First-principles data

ordered Ba0.5Ca0.5ThO3 (Pmc21)
functional: r2SCANh
net magnetic moment: 0.00 μB per atom

Sc2CsSe6 (Immm)
functional: DFT (r2SCAN)
formation energy: -1.28 eV per atom

PbFCl-type EuOCl (P4/nmm)
functional: r2SCAN+rVV10
volume: 17.5 Å³ per atom
expt.: volume = 17.54 Å³/atom (diffraction)

γ-FeO(OH) (Cmc21)
functional: r2SCAN+U
volume: 9.3 Å³ per atom
expt.: volume = 9.32 Å³/atom (diffraction)

NbFe3Li2O8 (Cc)
functional: r2SCAN+U
largest atomic moment: 3.96 μB
magnetisation: 0.39 T
lead of parallel spins over the best other order: -80 meV per magnetic atom

ordered Cs0.5Rb0.5InF3 (F-43m)
functional: DFT (r2SCAN)
volume: 20.3 Å³ per atom

InPt2Ca (Cmc21)
functional: DFT (r2SCAN)
formation energy: -0.79 eV per atom

ReCs2Se4 (Pnma)
functional: r2SCAN+rVV10
bulk modulus: 16 GPa